Computed values

chalcopyrite AgInSe2 in I-42d (+1.6% uniaxial strain along [001]) was studied in evGW0@r2SCAN, where its computed E_g^dir equals 0.718 eV and its median energy of optical transitions equals 4.689 eV. In the lab, unstrained AgInSe2 (I-42d) shows a band gap of 1.2 eV (powder, optical band gap).
NaClF in I4/mmm (-0.8% biaxial strain in the (110) plane) was studied in PBEsol, where its electron band mass equals 0.88 m_0.
Al3Ga5Te3Se5 in P3m1, No. 156 (at 2 GPa) was studied in GLLB-SC, where its harmonic mean of the directional hole effective masses equals 0.306 m_0.
ZrSnS2Se2 in Cm (+1.5% biaxial strain in the (010) plane) was studied in r2SCAN, where its unit-cell edge length a equals 13.34 Å, its length of lattice vector b equals 7.503 Å, its lattice constant c equals 7.622 Å, its mass density equals 4.568 g/cm^3, its mean distance to the closest neighbouring atom equals 2.600 Å and its shortest bond length from Sn to its first coordination sphere equals 2.602 Å.
NiPdScLi in F-43m, No. 216 (on the lattice of MgScPdNi) was studied in PBEsol, where its magnetization M equals 0.00 μB per atom.
Cd2Zn2SeTe3 in Amm2 was studied in PBEsol, where its harmonic mean of the directional hole effective masses equals 0.138 m_0 and its relative energy vs. Fmm2 ordering equals 7.083 meV atom⁻¹.
Within PBEsol, SnIrCoMg in F-43m, No. 216 (+3% biaxial strain in the (110) plane) is found to have a DOS within ~0.2 eV of E_F of 0.457 states/eV per atom, a mean carrier speed at the Fermi energy of 4.189 10⁵ m/s, a spin polarization near E_F of 37.14 %, a largest local magnetic moment (spin contribution) of 0.425 μ_B, a magnetocrystalline anisotropy energy (positive for an easy axis) of 0.002 meV atom⁻¹ and a magnetocrystalline anisotropy energy density (positive for an easy axis) of 0.025 MJ/m³.
Within LDA, C5H5Cl3Ti in P21/m, No. 11 (at 1.5 GPa) (remark: doubtful) is found to have a harmonic mean of the directional hole effective masses of 3.691 m_0.
Within PET-OMat-S (machine-learned potential), GaZnCuSe3 in Cc, No. 9 is found to have an atomic volume of 23.0 A^3/atom.
Ni2CoWMoSi4 in C2, No. 5 (at 12 GPa) was studied in PET-MAD-S 1.6 (machine-learned potential), where its atomic volume equals 13.2 A^3/atom.
MgBe3Se4 in P-43m (+3% biaxial strain in the (001) plane) was studied in B1WC, where its computed electronic band gap equals 3.29 eV.
ε-indium sulphide (+1.5% uniaxial strain along [0001]) was studied in HSE06, where its computed electronic band gap equals 1.41 eV. When unstrained In2S3 (β, I41/amd) is measured, the band gap is 2.0 eV (direct).